## rhombohedral Au1 Pt1 [R-3m]
rSCAN results
volume: 16.5 Å^3/atom

## Pt2Ni2SiGe3 [Pm], -3% biaxial strain in the (001) plane
PBEsol results
volume: 14.0 Å^3/atom

## monoclinic O5 Ti1 W1 [Pm]
PBE results
volume: 12.3 Å^3/atom

## hexagonal As4 I1 K1 O6 [P6/mmm], +0.5% equibiaxial strain in (0001)
PBEsol results
volume: 18.6 Å^3/atom
experiment: unstrained As4 I1 K1 O6 (P6/mmm): volume 18.35 Å³/atom (diffraction)

## MgCdAlGa3O8 [R3m]
MACE-MPA-0 (machine-learned potential) results
volume: 11.1 Å^3/atom

## monoclinic C5 Ge1 Si4 Sn2 [Cm]
r2SCAN results
volume: 13.6 Å^3/atom

## trigonal Ge1 Pb5 Sn2 [P3m1], [0001] axis strained uniaxially by -1.5%
PBEsol results
volume: 36.8 Å^3/atom

## tetragonal Ba2 O6 Sc1 Ta1 [P4/mmm], P4/mmm ordering, 67% unlike pairs
PW91 results
volume: 14.3 Å^3/atom

## rock-salt HfN
PBE results
volume: 11.7 Å^3/atom
experiment: volume 11.53 Å³/atom (diffraction)

## monoclinic Mo2 Ta1 W3 [Cm], [010] axis strained uniaxially by -3%
r2SCAN results
volume: 16.0 Å^3/atom

## α-quartz GeO2, -1.2% equibiaxial strain in (0001)
PET-OMat-S (machine-learned potential) results
volume: 14.1 Å^3/atom
experiment: unstrained GeO2 (P3221): volume 13.53 Å³/atom (diffraction)

## trigonal Hg1 Mg1 Se2 [P3m1]
revPBE results
volume: 29.6 Å^3/atom